{"compound": "orthorhombic Os₃Mn₅", "space_group": "Cmmm", "method": "DFT (r2SCAN)", "mean atomic volume [Å³/atom]": 13.5}
{"compound": "orthorhombic Pb₅Ca₆", "space_group": "Ibam", "method": "r2SCAN+rVV10", "mean atomic volume [Å³/atom]": 31.2}
{"compound": "Ag16Be8Si8Te31S", "space_group": "P1", "method": "HSEsol", "mean atomic volume [Å³/atom]": 26.8}
{"compound": "Nd3GaC3", "space_group": "P63/m", "method": "r2SCAN+D4", "mean atomic volume [Å³/atom]": 19.0}
{"compound": "spinel Al₂CdS₄", "method": "DFT (r2SCAN)", "mean atomic volume [Å³/atom]": 19.5, "measured": "Al2CdS4 (I-4): volume 22.82 Å³/atom (diffraction)"}
{"compound": "CuScTe2", "space_group": "C2/m", "method": "r2SCAN+rVV10", "mean atomic volume [Å³/atom]": 25.0}
{"compound": "L12 TiAl3", "space_group": "Pm-3m", "method": "DFT-PBEsol", "mean atomic volume [Å³/atom]": 15.4}
{"compound": "Ag8Al8TeS15", "space_group": "C2", "method": "DFT (r2SCAN)", "mean atomic volume [Å³/atom]": 21.7}
{"compound": "trigonal ordered Mg₀.₁₂₅Cd₀.₈₇₅O", "space_group": "P3m1", "method": "hybrid DFT (HSE06)", "mean atomic volume [Å³/atom]": 15.7}
{"compound": "CdZn31O16Se16", "space_group": "C2", "method": "r2SCANh", "mean atomic volume [Å³/atom]": 16.5}
{"compound": "orthorhombic V₂Si", "space_group": "Pnma", "method": "DFT (r2SCAN)", "mean atomic volume [Å³/atom]": 13.3}
{"compound": "orthorhombic CsB₃O₅", "space_group": "P2₁2₁2₁", "method": "DFT (r2SCAN)", "mean atomic volume [Å³/atom]": 13.7, "measured": "volume 13.35 Å³/atom (diffraction)"}
{"compound": "cubic ordered GaSb₀.₇₅As₀.₂₅", "space_group": "P4̄3m", "method": "r2SCAN+rVV10", "mean atomic volume [Å³/atom]": 26.9}
{"compound": "orthorhombic ordered SiSe₀.₇₅S₀.₂₅", "space_group": "Pmn2₁", "method": "hybrid DFT (HSE06)", "mean atomic volume [Å³/atom]": 20.8}
{"compound": "orthorhombic Au₃Ca₂As", "space_group": "Cmce", "method": "DFT (r2SCAN)", "mean atomic volume [Å³/atom]": 22.0}
{"compound": "B2 AgSc", "space_group": "Pm3̄m", "method": "DFT (r2SCAN)", "mean atomic volume [Å³/atom]": 19.9, "measured": "volume 19.86 Å³/atom (diffraction)"}